Mg1 Pb3 S3 Se1 (space group R3m) by DFT-r2SCAN -> hole eff. mass (directional harmonic avg.) 0.214 mₑ
CaIn3 (space group Pm-3m) by MS1 -> V/N 26 Å^3/atom
spinel cadmium aluminate (space group Fd-3m), +3% shear, axes [110] and [001] by evGW0@r²SCAN -> calculated lowest direct band-gap energy E_dir 5.027 eV
CdHgO2 (space group P63/mmc) by DFT-r2SCAN (remark: doubtful: two programs disagree under PBEsol) -> average nearest-neighbor distance ⟨dNN⟩ 2.059 angstrom
Ga1 Li2 Te4 Y1 (space group I-4) by DFT-PBEsol -> total (electronic + ionic) dielectric constant 9
Ga2 In1 Sb3 (space group P63mc) by PET-OMAD-S (machine-learned potential) -> bulk modulus K 45 GPa
As2 In3 N1 (space group P3m1), uniaxial [0001] strain of -3% by DFT-r2SCAN -> V/N 24 Å^3/atom
Al2 In1 P3 (space group I-4m2), biaxial ε∥ = +2%, (001) plane by GFN1-xTB (tight binding) -> V/N 23 Å^3/atom
La1 Na2 S3 Sc1 Se1 (space group Pm), biaxial ε∥ = +1%, (010) plane by DFT-PBEsol (remark: without LO-TO splitting) -> ω_max(Γ) 271 cm^-1
ordered Si0.5Ge0.125Sn0.375 (space group Cmm2) by DFT-PBEsol -> DOS near EF (about ±0.2 eV) 0.044 states/eV per atom, Hill shear modulus 38.10 GPa, Hill-averaged Young's modulus 95.59 GPa, Poisson's ratio from the Hill-averaged bulk and shear moduli 0.255, Vickers hardness HV from an empirical formula 5.753 GPa, polycrystalline P-wave velocity 5.105 km s⁻¹
Cl2 Cs1 Hf1 I4 Rb1 (space group Cm) by r²SCAN+D3(BJ) -> max. Γ phonon freq. (computed cell) 296.7 cm^-1, mixing energy relative to Rb2HfCl2I4 and Cs2HfCl2I4 in the C2/m structure 1.826 meV per atom
B2 Mg1 Ru2 (space group P4/mbm) by PBEsol+DMFT -> largest persistent d-electron local moment in the paramagnet 0.105 μ_B, max. d-shell μ_inst 1.450 μ_B, quasiparticle mass renormalisation 1.148
CCl4 (carbon tetrachloride) (space group I-42m) by DFT-r2SCAN (remark: doubtful: it includes the strain energy of another functional's geometry) -> formation energy -0.3 eV/atom
In5NP4 (space group R3m), +3% uniaxial strain along [0001] by DFT-r2SCAN -> energy difference ΔE with respect to the unstrained lattice 7.992 meV per atom, uniaxial stress (tension positive) 3.632 GPa
Ag1 Ga2 Pd2 (space group P-3m1) by DFT-HSE06 -> calculated E_gap 0.0 eV
Al2 Fe1 Ir2 Pd1 Ti2 (space group P-4m2), biaxial ε∥ = +2%, (001) plane by r²SCAN+SOC -> DOS near EF (about ±0.2 eV) 0.451 states/eV per atom, largest local spin magnetic moment μ_spin 1.578 μ_B, magnitude of the largest atomic orbital magnetic moment 0.013 μ_B
Al1 Au1 Ca1 Mg1 (space group Cmc21) by DFT-PBEsol -> Debye temperature ΘD from the average sound velocity 272.8 K
Ta3Ni (space group P4/mmm) by r²SCAN+rVV10 -> DOS near EF (about ±0.2 eV) 0.935 states/eV per atom, Fermi velocity averaged over the Fermi surface 3.936 10⁵ m/s
OsO4 (space group I-42m), at 8 GPa by PET-OMat-S+D3(BJ) (machine-learned potential) (remark: without LO-TO splitting) -> ω_max(Γ) 1025 cm^-1
D022 Pd3In, at p = 5 GPa by AM05 -> DOS near EF (about ±0.2 eV) 0.425 states/eV per atom, Fermi velocity averaged over the Fermi surface 6.174 10⁵ m/s
La3AlC (space group Pm-3m) by DFT (LDA) -> V/N 26 Å^3/atom
CaO (quicklime) (space group P63/mmc), biaxial ε∥ = -0.75%, (0001) plane by DFT-r2SCAN (remark: without LO-TO splitting) -> ω_max(Γ) 541 cm^-1; vs experiment: unstrained CaO (Fm-3m): highest zone-centre phonon = 311 cm⁻¹
ordered Ba0.5Sr1.5PtI (space group Pm) by WC (remark: doubtful: it includes the strain energy of another functional's geometry) -> mixing energy relative to Sr2PtI and Ba2PtI in the P21/m structure 12.54 meV per atom
ordered Mg0.5Hg0.5SnAs1.5P0.5 (space group P1) by DFT-r2SCAN -> me* 0.03 mₑ
Mo1 Nb1 Ni1 Ru1 (space group P-1) by DFT-HSE06 -> V/N 14 Å^3/atom
CsI (space group Fm-3m) by DFT-PBEsol -> bulk modulus K 10 GPa; vs experiment: CsI (phase not stated): bulk modulus = 12.6 GPa (298 K, adiabatic, from single-crystal elastic constants, ultrasonic)
RbKPdBr4 (space group Pmmm), at 3 GPa by PET-MAD-S 1.6 (machine-learned potential) -> V/N 30 Å^3/atom
As1 Mo1 P1 (space group C2/m) by DFT (LDA) -> calculated E_gap 0.0 eV
Al1 Au1 Te4 Zn2 (space group I-42m) by DFT-r2SCAN -> wavenumber of the lowest-lying optical phonon at the Brillouin zone centre (negative if imaginary) 33.56 cm^-1
Ag2 Mg1 Sn1 (space group P4/mmm) by MS1 (remark: doubtful) -> Fermi velocity averaged over the Fermi surface 10.94 10⁵ m/s
NiAs-type chromium monotelluride by DFT (LDA) -> wavenumber of the lowest-lying optical phonon at the Brillouin zone centre (negative if imaginary) 127.6 cm^-1
ε1-copper germanide (space group Pmmn), biaxial ε∥ = +0.75%, (001) plane by DFT-HSE06 -> calculated E_gap 0.0 eV